DFT results

Crystal  Space group  System  Method  Remark  Result  experimental value
cobalt nickel silicide (CoNi3Si8)  P4/mmm  -  LDA  -  unit-cell parameter a 3.768 Å; length of lattice vector c 10.57 Å  -
gamma-Si3N4  -  -  PBEsol  -  unit-cell parameter a 7.746 Å  a = 7.738 Å (cubic spinel (gamma), powder, quoted from earlier experiment)
YSc3In2N6  Pmm2  -  PBEsol  -  unit-cell parameter a 3.264 Å; lattice constant b 4.619 Å; length of lattice vector c 9.708 Å; calculated density 6.097 g/cm3; average nearest-neighbor distance 2.258 Å; average nearest-neighbor distance around In (CN = 6) 2.336 Å  -
In2SeS  P-3m1  -  PBE+D3(BJ)  -  unit-cell parameter a 3.946 Å; length of lattice vector c 16.39 Å; calculated density 5.119 g/cm3; average nearest-neighbor distance 2.592 Å; mean layer spacing 8.196 Å  -
magnesium beryllium zinc sulfide (Mg2BeZn2S5)  R3m  As at the S position (AsS) (next to 1 Be and 3 Zn), 1 in 20  PBEsol  -  unit-cell parameter a 3.785 Å; length of lattice vector c 47.35 Å; avg. dopant–NN distance (4 neighbors) 2.340 Å; change in average atomic volume 0.734 %  -
InAlAsSb  P3m1  Ge at the In position (GeIn), 1 in 9  PBEsol  -  unit-cell parameter a 4.319 Å; length of lattice vector c 7.044 Å; avg. dopant–NN distance (4 neighbors) 2.589 Å; change in average atomic volume -0.587 %  -
monoclinic Ga2O3  -  -  PBE  -  unit-cell parameter a 12.46 Å; lattice constant b 3.083 Å; length of lattice vector c 5.877 Å  a = 4.982, c = 13.433 Å (298 K, on the paper's own axes)
cadmium mercury zinc telluride (CdHg2ZnTe4)  Pmm2  -  PBE  -  unit-cell parameter a 4.607 Å; lattice constant b 9.243 Å; length of lattice vector c 6.530 Å  -
cadmium manganese telluride (Cd2Mn3Te5)  Cm  Cr at the Mn position (CrMn) (site 3 of 3), 1 in 9  PBEsol  not the ground state  unit-cell parameter a 7.792 Å; lattice constant b 4.501 Å; length of lattice vector c 18.28 Å; avg. dopant–NN distance (4 neighbors) 2.707 Å; change in average atomic volume -0.590 %  -
aluminum gallium arsenide (AlGa2As3)  Imm2  Sn at the Ga position (SnGa), 1 in 10  PBE  -  unit-cell parameter a 4.101 Å; lattice constant b 12.27 Å; length of lattice vector c 5.785 Å; avg. dopant–NN distance (4 neighbors) 2.676 Å; change in average atomic volume 2.688 %  -
TaNbFe4Al2  R-3m  -  PBE  -  unit-cell parameter a 4.186 Å; length of lattice vector c 20.51 Å; calculated density 8.824 g/cm3; average nearest-neighbor distance 2.563 Å; minimum interatomic distance 2.563 Å  -
Pb4SnSe2Te3  Cm  -  r2SCAN  -  unit-cell parameter a 7.787 Å; lattice constant b 4.496 Å; length of lattice vector c 18.54 Å  -
PtPdGeSi  Pm  Ir at the Pt position (IrPt) (site 2 of 2), 1 in 8  PBEsol  -  unit-cell parameter a 5.667 Å; lattice constant b 3.556 Å; length of lattice vector c 6.076 Å; avg. dopant–NN distance (10 neighbors) 2.676 Å; change in average atomic volume -0.420 %  -
ordered Ge0.4Sn0.6  C2/m  As at the Ge position (AsGe) (site 1 of 2), 1 in 12  PBEsol  -  unit-cell parameter a 7.646 Å; lattice constant b 4.409 Å; length of lattice vector c 18.15 Å; avg. dopant–NN distance (4 neighbors) 2.669 Å; change in average atomic volume 0.556 %  -
SbVSe4  P-6m2  Mo at the vanadium position (Mo(V)), 1 in 4  PBE+D3(BJ)  -  unit-cell parameter a 3.458 Å; length of lattice vector c 12.81 Å; avg. dopant–NN distance (6 neighbors) 2.554 Å; change in average atomic volume -0.533 %  -
gallium aluminum nitride (GaAl2N3)  P3m1  P at the N position (PN) (site 5 of 6), 1 in 24  PBE  -  unit-cell parameter a 3.185 Å; length of lattice vector c 15.46 Å; avg. dopant–NN distance (4 neighbors) 2.184 Å; change in average atomic volume 2.873 %  -